Compound; Symmetry; System; Theory; Remark; Result; experimental value
orthorhombic AgBF4; Cmcm, no. 63; point defect O_{F} (site 1 of 2), 1/24 substitution; r2SCAN; -; "net spin magnetisation per cell 1 μB; largest single-site spin moment (m_max) 0.342 μB"; -
LaRh2GaGe; I4mm; Sn substituting for Ga, 1 in 5; r²SCAN+D3(BJ)-ATM+SOC; -; substitutional energy 0.46 eV; -
Ag2CO3; P21/m; Ru substituting for Ag, 1 in 12; PBEsol; -; "theoretical electronic gap between occupied and empty levels 0.037 eV; theoretical largest eigenvalue gap in the neighborhood of the Fermi level 0.221 eV"; undoped Ag2CO3 (monoclinic, P21/m): band gap 2.36 eV (powder, UV-vis diffuse reflectance)
orthorhombic Sc5Si2Sb; Fmmm, no. 69; point defect Lu_{Sc} (4-fold site), 1/20 substitution; r²SCAN+SOC; -; average DOS within approximately ±0.4 eV of the Fermi level 1.074 states/eV per atom; -
LiVF4; Cmmm; (100) surface, 9.6 Å film; PBEsol; -; net magnetization 0.33 μ_B/atom; -
MgPbSnS3; P3m1; -; HSE06; -; theoretical bandgap 0.49 eV; -
monoclinic LiGaSSe; Cc, no. 9; -; HSE06; -; "unit-cell parameter a 8.095 Å; unit cell dimension b 8.098 Å; c-axis length 6.605 Å; density ρ 3.596 g cm⁻³; mean distance to the closest neighbouring atom 2.356 Å; mean Se–neighbor distance (4 nearest neighbors) 2.479 Å"; -
tetragonal Y2NiAl8; P4/mmm, no. 123; neutral point defect Ni_{Al} (site 3 of 3), calculated in a cell of 33 atoms; r2SCAN; -; average DOS within approximately ±0.4 eV of the Fermi level 0.304 states/eV per atom; -
YRhGa; Pnma; (010) surface, 6.4 Å film; SG4; -; vacuum work function 3.49 eV; -
Cs2ScAgF6; Fm-3m; -; r²SCAN+rVV10; -; formation energy per atom -3.26 eV/atom; -
tetragonal CaIrP; I41md, no. 109; (110) face, thickness t = 11.7 Å; r²SCAN+SOC; -; average DOS within approximately ±0.2 eV of the Fermi level 0.348 states/eV per atom; -
BaGa3; P63/mmc; -; PBEsol; -; bulk modulus B_0 40 GPa; -
trigonal ordered SnS1.2Se0.8; P-3m1, no. 164; neutral point defect V_{S} (site 1 of 3), pure-element reservoirs, 45-atom supercell; LDA; -; defect formation energy 1.54 eV; -
HfO2; Pca21; Si substituting for O (3-fold site), 1 in 16; evGW@r²SCAN; -; "theoretical largest eigenvalue gap in the neighborhood of the Fermi level 3.288 eV; theoretical electronic gap between occupied and empty levels 3.288 eV"; undoped HfO2 (phase not stated): band gap 5.5 eV (bulk)
cubic PtPdCu2; Fm-3m, no. 225; -; PBEsol; -; "average DOS within approximately ±0.2 eV of the Fermi level 1.244 states/eV per atom; Fermi velocity averaged over the Fermi surface 2.216 10⁵ m/s; Hill shear modulus 43.49 GPa; E_VRH 121.9 GPa; second-order elastic constant C11 216.3 GPa; second-order elastic constant C12 200.6 GPa"; -
monoclinic CaHf2Ni9; C2/m, no. 12; point defect Pt_{Ni} (site 2 of 3), 1/27 substitution; AM05; -; "average DOS within approximately ±0.4 eV of the Fermi level 1.087 states/eV per atom; largest single-site spin moment (m_max) 0.001 μB"; -
ZrSi2-type HfSi2; -; point defect Pb_{Si} (next to 4 Hf and 4 Si), 12.5% Pb doping; PBEsol; doubtful: the k-mesh, or the interpolation on it, may be too coarse; average DOS within approximately ±0.4 eV of the Fermi level 0.297 states/eV per atom; -
CsK2Au3Sb2; R-3m; neutral K vacancy, 32-atom cell; HSE06; -; "theoretical largest eigenvalue gap in the neighborhood of the Fermi level 1.008 eV; theoretical electronic gap between occupied and empty levels 0.000 eV"; -
orthorhombic Ca6AgGa5; Cmmm, no. 65; (010) face, thickness t = 23.0 Å; HSEsol; -; average DOS within approximately ±0.2 eV of the Fermi level 0.484 states/eV per atom; -
tetragonal Mg3Cd3Zn2S8; P-4, no. 81; neutral point defect V_{Zn} (site 2 of 2), calculated in a cell of 32 atoms; HSE06; doubtful: the cell, or its vacuum, may be too small for this result; "theoretical largest eigenvalue gap in the neighborhood of the Fermi level 1.629 eV; theoretical electronic gap between occupied and empty levels 1.147 eV"; -
monoclinic ordered In0.75Al0.25N; Pc, no. 7; neutral point defect V_{N} (site 3 of 4), pure-element reservoirs, 32-atom supercell; PET-MAD-S 1.6 (machine-learned potential); -; defect formation energy 1.85 eV; -
rhombohedral PtBi2Se; R-3m, no. 166; (11-20) face, thickness t = 4.0 Å; PBEsol; -; average DOS within approximately ±0.2 eV of the Fermi level 0.256 states/eV per atom; -
monoclinic Sr2Nb2O7; C2/m, no. 12; (110) face, thickness t = 11.2 Å; HSE03; -; E_vac − E_CBM 1.57 eV; -
rhombohedral Ba2Pt6GeAs; R-3m, no. 166; -; HSE06; -; average DOS within approximately ±0.4 eV of the Fermi level 0.284 states/eV per atom; -
Al5P4As; Cm; neutral As-on-P antisite (site 1 of 4), 50-atom cell, from the pure elements; r2SCAN; -; defect formation energy 0.26 eV; -
Nb4VSn2; R-3m; -; r2SCAN; -; "average DOS within approximately ±0.2 eV of the Fermi level 0.579 states/eV per atom; spin polarization ratio near the Fermi energy 35.66 %; largest single-site spin moment (m_max) 1.701 μB"; -
Heusler TiCu2Al; -; point defect Ni_{Cu}, 1/16 substitution; HISS; -; average DOS within approximately ±0.4 eV of the Fermi level 0.285 states/eV per atom; -
monoclinic Ca2HfZrSb4; P2/m, no. 10; point defect Se_{Sb} (next to 3 Ca, 1 Hf and 2 Zr), 1/16 substitution; PET-OMat-S (machine-learned potential); -; substitutional energy -1.41 eV; -
triclinic AgAlClBr3; P1, no. 1; -; PBEsol; -; V/N 30.8 Å³ per atom; -
TiCr2; Fd-3m; -; AM05; -; average DOS within approximately ±0.4 eV of the Fermi level 0.690 states/eV per atom; -
rhombohedral CdHgZn3Te5; R3m, no. 160; (11-20) face, thickness t = 4.4 Å; BEEF-vdW; -; E_vac − E_VBM 5.55 eV; -
tetragonal RbLi2F3; I4/mmm, no. 139; -; MS-B86bl; -; theoretical bandgap 8.01 eV; -